First-principles data

Calculations on Y2TeH4 (R-3m) with r2SCAN-L (remark: doubtful) yield a hole mass (harmonic mean over directions) of 0.451 m_e.

Calculations on rock-salt sodium fluoride (Fm-3m) (-3% isotropic strain within the (111) plane) with PBEsol+D3 yield a volume of 11.7 Å³/atom. As measured, unstrained NaF (Fm-3m) has a volume of 12.49 Å³/atom (341 K, diffraction).

Calculations on Cl2 Cs2 I2 Mg1 (I4/mmm) with DFT (r2SCAN) yield a static dielectric constant of 13.3.

With PET-OMat-S (machine-learned potential), we obtain for Al1 Nb1 Ta1 (I4mm) a lowest optical phonon at the zone centre (negative if imaginary) of 175.7 cm⁻¹.

Calculations on Hf2MoPt (P4/mmm) with hybrid DFT (HSE06) yield a formation energy of -0.68 eV/atom.

Calculations on Ca1 Ni1 Zn4 (P-6m2) with DFT (r2SCAN) yield a resistivity from phonons at 300 K (in the basal plane) of 22.54 μΩ cm, a resistivity from phonons at 300 K (along c) of 11.82 μΩ cm, an electron-phonon coupling constant λ of 0.476 and an electrons' mean free path at 300 K of 7.757 nm.

With DFT (r2SCAN), we obtain for Li4PbSb2 (R-3m) a formation energy of -0.56 eV/atom.

With DFT (r2SCAN), we obtain for beta-plumbous fluoride a bulk modulus of 78 GPa. When it is measured, the bulk modulus is 61.07 GPa (fluorite, single crystal, 300 K, adiabatic, ultrasonic pulse).

Calculations on As1 In4 N2 P1 (I-4) (+3% (001) biaxial strain, out-of-plane dimension fixed) with DFT (PBEsol) yield a lowest optical phonon at the zone centre (negative if imaginary) of 72.58 cm⁻¹.

Calculations on Br4 Cd1 V1 (C2/m) with PBEsol+DMFT yield a largest lasting moment of a d shell in the paramagnet of 2.992 μB and a largest instantaneous moment of a d shell of 3.076 μB.

With DFT (r2SCAN), we obtain for Al1 N2 Ta4 Zn1 (P-6m2) (with the lattice vectors of V4ZnAlN2) a mean distance to the nearest neighbour of 2.211 Å and a mean distance from the Ta site to its 3 nearest neighbours of 2.091 Å.

With PET-OMat-S (machine-learned potential), we obtain for LaLuO3 (P3m1) (at 6 GPa) a lowest optical phonon at the zone centre (negative if imaginary) of 101.1 cm⁻¹, a mean lattice thermal conductivity at 300 K of 5.965 W/(m K), a lattice thermal conductivity across the c axis at 300 K of 5.708 W/(m K), a lattice thermal conductivity along the c axis at 300 K of 6.479 W/(m K) and a mean lattice thermal conductivity at 300 K with a single isotope of each element of 5.966 W/(m K).

Calculations on cubic perovskite BaNbO3 with DFT (PBEsol) yield an electron-phonon coupling constant λ of 0.199 and an electrons' mean free path at 300 K of 17.83 nm.

Calculations on FePdPt2 (P4/mmm) (+1.5% uniaxial strain along [110], other dimensions held) with N12 (remark: doubtful) yield a spin polarisation near the Fermi level of -51.01 %.

With hybrid DFT (HSE06), we obtain for F4 Lu1 S4 Sc3 (I4mm) (+2.25% isotropic strain within the (110) plane) a volume of 14.5 Å³/atom.

With DFT (r2SCAN), we obtain for Al1 As4 Ga1 In4 Sb2 (P1) a formation energy of -0.35 eV/atom.